Simulation summary

hcp Mg (P63/mmc), -3% biaxial strain in the (0001) plane
functional: PET-OMAD-S (machine-learned potential)
V/N: 21.4 Å³/atom
expt.: unstrained Mg (P63/mmc): volume 23.79 Å³/atom (diffraction)